## Hf4TiCrC2N4 (Amm2)
PBE results
remark: doubtful
net magnetic moment: 0.2 μB per atom

## CaCl2 (Fm-3m), (111) surface, 3.8 Å film
PBEsol results
surface energy: 0.2 J/m²

## 1T-platinum diselenide (P-3m1)
r2SCAN results
density of states within about 0.2 eV of the Fermi level: 0.195 states/eV per atom
mean Fermi velocity: 4.649 10⁵ m/s

## L10 PtFe, (110) surface plane, 9.5 Å film
AM05 results
net magnetic moment: 1.7 μB per atom

## PdNi2 (P-3m1), (11-20) surface plane, 6.6 Å film
PBE results
net magnetic moment: 0.6 μB per atom

## YInN2 (P4/mmm), (110) surface plane, 4.8 Å film
PBE results
remark: doubtful: the k-mesh, or the interpolation on it, may be too coarse
density of states at the Fermi level: 0.082 states/eV per atom

## In3GaAl2P6 (P3m1), V_P^× center (site 3 of 6), 36-atom cell, from the pure elements
MACE-MPA-0 (machine-learned potential) results
formation energy: 1.4 eV

## PdNiSi2 (P21/m), Au substituting for Pd, 1 in 8
PBE results
substitution energy: 1.3 eV

## α-silicon nitride (P31c), O_N center (site 4 of 4), 1 in 16
PBE results
remark: doubtful
net spin moment of the cell: 0.435 μB
largest spin moment on one atom: 0.015 μB

## molybdenum mononitride (P63/mmc)
PW91 results
density of states within about 0.4 eV of the Fermi level: 0.395 states/eV per atom

## Hf4C3N (R-3m), Zr_Hf center (next to 6 C), 25% Zr
SCAN results
density of states within about 0.4 eV of the Fermi level: 0.138 states/eV per atom

## Ga2AlP3 (P3m1)
LDA results
lattice constant a: 3.827 Å
lattice constant c: 9.372 Å

## MgCuZnO3 (P3m1), (11-20) surface plane, 4.8 Å film
PET-OMat-S (machine-learned potential) results
surface energy: 0.9 J/m²

## ZrRuN2 (R-3m), (11-20) surface, 4.9 Å film
MACE-MPA-0 (machine-learned potential) results
surface energy: 1.6 J/m²

## ZrFePdSi2 (I-4m2), (100) surface plane, 3.9 Å film
PET-OMat-S (machine-learned potential) results
surface energy: 1.8 J/m²

## titania (Pnma), (001) surface plane, 13.5 Å film
PBEsol results
mean distance to the nearest neighbour: 1.834 Å
distance between the film's outermost nuclei: 12.28 Å
shortest distance between two atoms: 1.775 Å

## tungsten disulphide, 2D slab, under +0.5% of biaxial strain in its plane
PBEsol results
lattice constant a: 3.162 Å
height between the outermost atoms: 3.122 Å

## lithium bismuthide (P63/mmc), (0001) surface plane, 4.2 Å film
PBEsol results
electron affinity: 2.1 eV

## Mn3Fe3Si2 (R3m), Cr_Mn center (next to 4 Fe and 4 Mn), 8.33% Cr
PBE results
remark: doubtful
density of states within about 0.4 eV of the Fermi level: 0.814 states/eV per atom
spin polarisation near the Fermi level: 39.97 %
net spin moment of the cell: 18.68 μB
largest spin moment on one atom: 2.413 μB

## ordered GaTe0.5Se0.5 (P-6m2), Br_Te center, 1 in 8
PBE+D3(BJ) results
lattice constant a: 3.931 Å
lattice constant c: 16.29 Å
mean distance from the doped site to its 3 nearest neighbours: 2.672 Å
change in volume per atom: -0.656 %

## rutile-type ZrO2 (P42/mnm), (100) surface, 9.8 Å film
r2SCAN results
calculated band gap: 4.4 eV
observed: bulk ZrO2 (P21/c): band gap 5.5 eV

## Rb4PbCl6 (R-3c)
PET-MAD-S 1.6+D3(BJ) (machine-learned potential) results
elastic constant C44: 11.97 GPa
highest zone-centre vibration of the computed cell: 215.6 cm⁻¹
Poisson's ratio (Hill average): 0.278
longitudinal speed of sound in a polycrystal: 2.905 km/s
transverse speed of sound in a polycrystal: 1.611 km/s
elastic Debye temperature: 166.6 K

## Sn3SiGe4 (Amm2)
GFN1-xTB (tight binding) results
remark: doubtful: it relaxed to a cell whose proportions differ from the given one's by over 8%
volume: 20 Å³ per atom

## SnGeCSi5 (P1), Ge_C^× center, 32-atom cell
LAK results
density of states within about 0.4 eV of the Fermi level: 0.060 states/eV per atom